Computed values

formula  space group  system  lab value  theory  remark  highest phonon wavenumber at q = 0 (without LO–TO splitting) [cm⁻¹]
cubic TiOsTl2  F-43m  -  -  BEEF-vdW  without LO-TO splitting  128
tetragonal LaTaO4  I4_1/a  biaxially strained by +3.6% in the (001) plane, cell otherwise fixed  unstrained LaTaO4 (P21/c): highest zone-centre phonon = 832 cm⁻¹ (polycrystal, 97.5% dense, infrared reflectivity fit)  DFT-PBEsol  without LO-TO splitting  788
1T-NbSe2  -  at 4 GPa  -  r²SCAN+D3(BJ)  without LO-TO splitting  324
cubic Cr3Ge  Pm-3m  -  -  DFT-r2SCAN  without LO-TO splitting  298